Computed values

Q: What does PET-MAD-S 1.6 (machine-learned potential) give for Al2AsSb (space group P-4m2) (+2% uniaxial strain along [110], other dimensions held)?
A: The lowest optical phonon at the zone centre (negative if imaginary) is 84.40 cm⁻¹.

Task: estimate the r2SCAN+SOC result for a free-standing 2D crystal of Au$_{2}$SO$_{4}$.
Answer: ionization energy 5.89 eV

Q: What does DFT (PBEsol) give for Zn3CdSnSiO8 (space group R3m)?
A: The shear modulus (Hill average) is 29.04 GPa, the Young's modulus (Hill average) is 82.31 GPa, the elastic constant C11 is 216.4 GPa, the elastic constant C12 is 151.3 GPa and the elastic constant C13 is 134.1 GPa.

Task: estimate the PET-OMat-S (machine-learned potential) result for NiPtCo$_{6}$ (space group P$\bar{6}$m2, hexagonal) (+2% axial strain in the [11$\bar{2}$0] direction).
Answer: volume 11.6 Å³ per atom

Q: What does DFT (LDA) give for Ti4GaAl3 (space group Pmmm) (+1% biaxial strain in the (010) plane) (remark: doubtful: it includes the strain energy of another functional's geometry)?
A: The energy relative to the unstrained cell is 11.91 meV/atom.

Task: estimate the mBJ result for HfZrN2O (space group Cm) (+3% biaxial strain in the (010) plane).
Answer: calculated smallest direct gap 2.713 eV

Q: What does DFT (LDA) give for Ni$_{3}$CoSi$_{8}$ (space group C2/m, monoclinic)?
A: The volume is 12.6 Å³ per atom.

Q: What does DFT (PBE) give for Sn$_{2}$ZrBa$_{3}$O$_{9}$ (space group P$\bar{3}$m1, trigonal)?
A: The calculated band gap is 2.49 eV.

Task: estimate the PBE0 result for AlSc$_{2}$YN$_{4}$ (space group Cm, monoclinic).
Answer: calculated smallest direct gap 3.141 eV

Task: estimate the DFT (PBE) result for TaSiC$_{2}$ (space group P3m1, trigonal) (+1.5% shear, axes [11$\bar{2}$0] and [1$\bar{1}$00]).
Answer: density of states within about 0.2 eV of the Fermi level 0.486 states/eV per atom and mean Fermi velocity 3.319 10⁵ m/s

Task: estimate the PET-OMat-S (machine-learned potential) result for NiCoTi$_{2}$Ge$_{2}$ (space group Pmn2$_{1}$, orthorhombic) (biaxially strained by -1.2% in the (001) plane).
Answer: volume 13.8 Å³ per atom

Q: What does HSE03 give for a sheet of W2MoS4Se2?
A: The calculated band gap is 2.19 eV.

Task: estimate the DFT (PBEsol) result for Pb$_{2}$ZnCuO$_{6}$ (space group R3, rhombohedral).
Answer: density of states within about 0.2 eV of the Fermi level 0.539 states/eV per atom

Task: estimate the DFT (PBEsol) result for ScInN2 (space group Imma).
Answer: electron effective mass 0.15 electron masses

Q: What does DFT (PBEsol) give for SnSi$_{6}$C$_{7}$ (space group R3m, rhombohedral) (-2.25% axial strain in the [0001] direction)?
A: The calculated band gap is 0.45 eV.

Task: estimate the LAK result for CuAl2-type NiTa$_{2}$ (remark: doubtful: it includes the strain energy of another functional's geometry).
Answer: formation energy -0.18 eV per atom

Q: What does CHGNet 0.3.0 (machine-learned potential) give for BaSrMn2O6 (space group P-6m2)?
A: The elastic constant C11 is 111.0 GPa, the elastic constant C12 is 54.59 GPa, the elastic constant C13 is 28.97 GPa, the elastic constant C33 is 140.8 GPa and the elastic constant C44 is -7.11 GPa.

Task: estimate the PBE+U result for Rh$_{6}$Ir$_{6}$Eu$_{2}$P$_{7}$ (space group P$\bar{3}$, trigonal).
Answer: magnetic moment 0.66 μB per atom

Q: What does DFT (PBE) give for Zn$_{6}$Ni$_{6}$Pr (space group Immm, orthorhombic)?
A: The lattice constant a is 4.969 Å, the lattice constant b is 8.387 Å and the lattice constant c is 8.669 Å.

In experiments on LuBi2O4Br (P4/mmm), the volume is 16.82 Å³/atom (diffraction).
Q: What does MACE-MPA-0 (machine-learned potential) give for LuBi2O4Br (space group P4/mmm)?
A: The volume is 17.3 Å³ per atom.

Q: What does PET-OMat-S (machine-learned potential) give for rock-salt NbC (space group Fm-3m) (-2.4% biaxial strain in the (001) plane, other dimensions held)?
A: The energy relative to the unstrained cell is 32.77 meV/atom and the mean in-plane stress, positive in tension is -20.87 GPa.

Q: What does DFT (r2SCAN) give for B$_{2}$NP (space group P3m1, trigonal)?
A: The formation energy is -0.32 eV per atom.

Task: estimate the DFT (PBEsol) result for spinel CdY$_{2}$S$_{4}$ (space group Fd$\bar{3}$m, cubic) (at 1 GPa).
Answer: hole mass (harmonic mean over directions) 0.482 m_e

Task: estimate the DFT (PBEsol) result for gamma AlTi.
Answer: elastic constant C13 91.48 GPa, elastic constant C33 176.9 GPa, elastic constant C44 121.0 GPa, Drude plasma energy (mean over directions) 4.918 eV, Drude plasma energy (in the basal plane) 5.094 eV and Drude plasma energy (along c) 4.546 eV